DFT results

Q: What does PBEsol give for AuGa2 (Fm-3m)?
A: The atomic volume is 18.8 Å^3/atom.
In experiments on it, the volume is 18.57 Å³/atom (diffraction).

Q: What does PET-OMAD-S (machine-learned potential) give for Mg3Pb3S5Se (P3m1)?
A: The lowest zone-center optical phonon frequency (negative if imaginary) is 33.39 cm^-1.

Q: What does PBEsol give for PbGe (P63mc) (at 4.5 GPa)?
A: The enthalpy per atom referenced to the NiAs-type polymorph is 157.1 meV/atom.

Q: What does optB86b-vdW give for Pt2RhCu9 (P4/mmm)?
A: The near-Fermi-level density of states (DOS, window half-width ≈ 0.4 eV) is 0.538 states/eV per atom.

Q: What does PET-MAD-S 1.6+D3(BJ) (machine-learned potential) give for Cd6SeSTe4 (C222)?
A: The Voigt–Reuss–Hill shear modulus is 13.10 GPa, the E_VRH is 35.75 GPa, the isotropic Poisson ratio (VRH) is 0.365, the isotropic aggregate VP is 3.300 km/s, the polycrystalline shear wave velocity is 1.523 km/s and the θD from elastic constants is 161.3 K.

Q: What does PBEsol give for ScAl3N4 (P3m1)?
A: The calculated minimum direct band gap is 2.988 eV.

Q: What does rev-vdW-DF2 give for HfSnTe4 (P-3m1)?
A: The near-Fermi-level density of states (DOS, window half-width ≈ 0.2 eV) is 0.361 states/eV per atom.

Task: estimate the PBEsol result for ZrS2 (Pca21) (-0.75% uniaxial strain along [100]).
Answer: hole effective mass mh* harmonically averaged over directions 0.388 m0, E_strain 0.505 meV/atom and σ_uniaxial (tensile > 0) -1.109 GPa

Q: What does PBE give for GeTiO4 (Cmmm)?
A: The atomic volume is 10.3 Å^3/atom.

Task: estimate the PBE result for InGa3Al2N6 (P3m1) (+0.75% biaxial strain in the (0001) plane).
Answer: average electron effective mass 0.18 m0

Task: estimate the r2SCAN result for Li2VCrO4 (C2/c).
Answer: magnetic moment per atom 0.62 μB per atom

Q: What does r2SCAN give for Sn2SeTe3 (P3m1) (remark: doubtful)?
A: The near-Fermi-level density of states (DOS, window half-width ≈ 0.4 eV) is 0.513 states/eV per atom.

Q: What does HSE06@PBE give for Hf3ZrO8 (Pmm2)?
A: The calculated band gap is 6.41 eV.

Q: What does GFN1-xTB (tight binding) give for NbW2MoSe8 (Pmm2) ([001] axis strained uniaxially by +2%)?
A: The atomic volume is 18.9 Å^3/atom.

Q: What does rigid-ion Morse (force field) give for MgZnSi2O6 (Cm) ((100)-plane biaxial strain: +1%)?
A: The atomic volume is 10.1 Å^3/atom.

Task: estimate the HSE06 result for InGaSc2N4 (P3m1) (constrained to the InGaAl2N4 lattice).
Answer: calculated band gap 2.90 eV

Q: What does PBE give for Cs2RbInF6 (Fm-3m) (remark: without LO-TO splitting)?
A: The highest-frequency Γ mode without LO–TO splitting is 469 cm^-1.

Q: What does LDA give for omega-phase Ti ((10-10)-plane biaxial strain: +3%)?
A: The lowest zone-center optical phonon frequency (negative if imaginary) is 110.3 cm^-1.

Task: estimate the LDA (VWN) result for Co2NiSi6 (P-3m1).
Answer: near-Fermi-level density of states (DOS, window half-width ≈ 0.2 eV) 0.229 states/eV per atom

Q: What does PBE give for B32 LiGa?
A: The avg. Fermi velocity vF is 6.148 10⁵ m/s.

Q: What does PBE give for GaAl2N3 (P3m1) (-3% biaxial strain in the (0001) plane)?
A: The atomic volume is 10.5 Å^3/atom.

Q: What does PET-OMat-S (machine-learned potential) give for SnGeSi2O8 (P1) (-3% biaxial strain in the (001) plane)?
A: The E_strain is 5.715 meV/atom and the mean in-plane stress (negative in compression) is -1.800 GPa.

Q: What does PBE give for SrFeNO2 (P4/mmm) (-2% biaxial strain in the (001) plane)?
A: The atomic volume is 11.1 Å^3/atom.

Q: What does PET-OMat-S (machine-learned potential) give for A-type Y2O3 (P-3m1) ((0001)-plane biaxial strain: +1%)?
A: The E_strain is 2.262 meV/atom and the mean in-plane stress (negative in compression) is 2.606 GPa.

Task: estimate the MACE-MPA-0 (machine-learned potential) result for W5Ge3Si7 (Fmm2) ((001)-plane biaxial strain: +0.75%).
Answer: E_strain 2.758 meV/atom and mean in-plane stress (negative in compression) 4.139 GPa

Q: What does SevenNet-0 (machine-learned potential) give for SnSi7 (P-4m2)?
A: The Voigt–Reuss–Hill shear modulus is 38.09 GPa, the E_VRH is 98.21 GPa, the second-order elastic constant C11 is 133.9 GPa, the second-order elastic constant C12 is 44.45 GPa, the second-order elastic constant C13 is 57.19 GPa and the second-order elastic constant C33 is 113.4 GPa.

Q: What does PBEsol give for KLiCu2Te2 (P-3m1)?
A: The calculated minimum direct band gap is 0.840 eV.

Task: estimate the PBE result for PbZrO3 (P4mm) ((001)-plane biaxial strain: -1.5%).
Answer: unit cell dimension a 4.102 Å, c lattice constant 4.422 Å, mass per unit volume 7.731 g cm⁻³, nearest-neighbor distance averaged over all atoms 2.135 Å, minimum distance from O to its nearest neighbors 1.967 Å and longest O bond length in the first coordination shell 2.090 Å
When unstrained PbZrO3 (Pbam) is measured, the density is 8.3 g/cm³.

Task: estimate the PET-OMAD-S (machine-learned potential) result for SnTiN2 (R-3m).
Answer: lowest zone-center optical phonon frequency (negative if imaginary) -137.9 cm^-1

Q: What does SCAN give for SrIr2 (Fd-3m) ([111] axis strained uniaxially by -3.6%)?
A: The calculated band gap is 0.00 eV.
Experimentally, unstrained SrIr2 (Laves, Fd-3m) has a band gap of 0 eV (a metal, no gap).

Q: What does r2SCAN give for InScAl2N4 (P3m1) (at 6 GPa)?
A: The εs is 10.1.

Task: estimate the r2SCAN result for α-Sc (at 6 GPa).
Answer: lowest zone-center optical phonon frequency (negative if imaginary) 132.4 cm^-1